Computed values

## B2NAs [C2/m]
rev-vdW-DF2 results
formation enthalpy: -0.12 eV atom⁻¹

## rhombohedral InNbO2 [R-3m, No. 166]
r2SCAN results
density of electronic states g(E) within roughly 0.2 eV on either side of the Fermi level: 0.481 states/eV per atom
⟨vF⟩: 5.181 10⁵ m/s

## h-TiAl2, -1.2% isotropic strain within the (001) plane
PBE results
maximum first-shell Ti–neighbour separation r_max: 2.967 Å
strain perpendicular to the (001) plane: 0.862 %

## rutile-type ZrO2
r²SCAN+rVV10 results
atomic volume: 12.8 Å3/atom
measured: ZrO2 (P21/c): volume 11.72 Å³/atom (diffraction)